Simulation summary

hybrid DFT (HSE06) predicts that orthorhombic iron disulphide has a theoretical E_g of 2.24 eV. DFT (PBE) gives BaBe2P2 (P-3m1) an E_form of -0.61 eV atom⁻¹. a study of an altermagnet's splitting in HSE06 (with r2SCAN's k-mesh correction) gives Li2RuTaO6 (Pc, monoclinic) a mean AM spin splitting at the HSE06 level of 0.032 eV. DFT (r2SCAN) predicts that Mg3Cr2ReO8 (P-4m2, tetragonal) has a highest magnetic moment on any atom of 2.26 Bohr magnetons, a magnetisation μ_0M of 0.00 T and an energy of the lowest non-ferromagnetic order relative to the ferromagnetic state of -159 meV per magnetic atom. DFT (PBE) gives stannite-type copper cobalt tin selenide a D_calc of 5.59 g/cm³, a formation energy with respect to competing phases of 66 meV per atom, an E_coh per atom of 3.45 eV atom⁻¹ and a N(E_F) of 0.19 per eV per atom. When it is measured, the density is 5.6699 g/cm³ (tetragonal, calculated from X-ray cell). hybrid DFT (HSE06) predicts that double perovskite Sr2InNbO6 (P21/c, monoclinic) has a theoretical minimum direct band gap of 5.44 eV. DFT (r2SCAN) predicts that PaAl3 (P63/mmc) has an E_form of -0.28 eV atom⁻¹. r2SCAN+rVV10 predicts that half-Heusler TaFeSb (F-43m, cubic) has an E_form of -0.20 eV atom⁻¹. DFT (r2SCAN) predicts that cubic SrTcO3 has a highest magnetic moment on any atom of 1.46 Bohr magnetons, a magnetisation μ_0M of 0.00 T and an energy of the lowest non-ferromagnetic order relative to the ferromagnetic state of -439.7 meV per magnetic atom. Measurements on SrTcO3 (Pnma) find an ordered moment of 2.13 μB (for Tc, at a low temperature). hybrid DFT (HSE06) predicts that cubic cesium lead trifluoride has a net spin moment of 0.00 μ_B/atom. hybrid DFT (HSE06) predicts that Sm4Fe3TiO12 (P-1, triclinic) (remark: 4f moments left out) has a highest magnetic moment on any atom of 4.00 Bohr magnetons, a magnetisation μ_0M of 0.20 T and an energy of the lowest non-ferromagnetic order relative to the ferromagnetic state of -119 meV per magnetic atom. r2SCAN+rVV10 predicts that LaOSe (Cmce, orthorhombic) has a G of 43 GPa and a tensile modulus of 112 GPa. DFT (PBEsol) gives Cr3RhN (P-4m2) an E_form of -0.33 eV atom⁻¹. DFT (r2SCAN) gives CIPS (copper indium thiophosphate) an atomic volume of 22.1 Å^3/atom. r2SCAN+U predicts that Mg2CrF6 (P2/m, monoclinic) has a net spin moment of 0.00 μ_B/atom. r2SCAN+rVV10 predicts that Tl3WO3F3 (R-3) has an atomic volume of 17.8 Å^3/atom.